Computed values

With r2SCAN+rVV10, we obtain for Al<sub>6</sub>MoZr (P4/mmm) a volume of 15.9 Å³ per atom.

Calculations on SnGeSe<sub>2</sub> (Pmc2<sub>1</sub>) with r2SCAN+rVV10 yield a volume of 25.3 Å³ per atom.

Calculations on LuWO4 (Cmmm) with r2SCAN+U yield a volume of 12.6 Å³ per atom.

With r2SCAN, we obtain for TaCsS<sub>3</sub> (P6<sub>3</sub>mc) a volume of 28.8 Å³ per atom.

With r2SCAN, we obtain for ZnAu<sub>3</sub> (Pm-3m) a volume of 16.7 Å³ per atom. As measured, ZnAu3 (Cmce) has a volume of 16.26 Å³/atom (diffraction).

With HSE06, we obtain for Mo<sub>4</sub>Lu<sub>2</sub>O<sub>15</sub> (P2<sub>1</sub>/c) a volume of 15.8 Å³ per atom.

Calculations on Pd<sub>8</sub>Tm<sub>3</sub>Sb<sub>4</sub> (Fm-3m) with PBEsol yield a volume of 18.3 Å³ per atom.

With r2SCAN, we obtain for Ti2Rh3Cu (P4/mmm) a volume of 14.0 Å³ per atom.